Computed values

vdW-DF2 predicts that orthorhombic PbSnMgTe3 in Imm2 has a volume of 35 Å³ per atom.

PBEsol predicts that TaW3C2N2 in Cm (-0.8% uniaxial strain along [001]) has a volume of 10 Å³ per atom.

Experimentally, NbN (Fm-3m) at ambient pressure has a volume of 10.52 Å³/atom (diffraction). TM predicts that hexagonal epsilon-niobium nitride (at 1.5 GPa) has a volume of 11 Å³ per atom.

r²SCAN predicts that tetragonal Ba2TaPt4Si3 in P-4m2 has a volume of 20 Å³ per atom.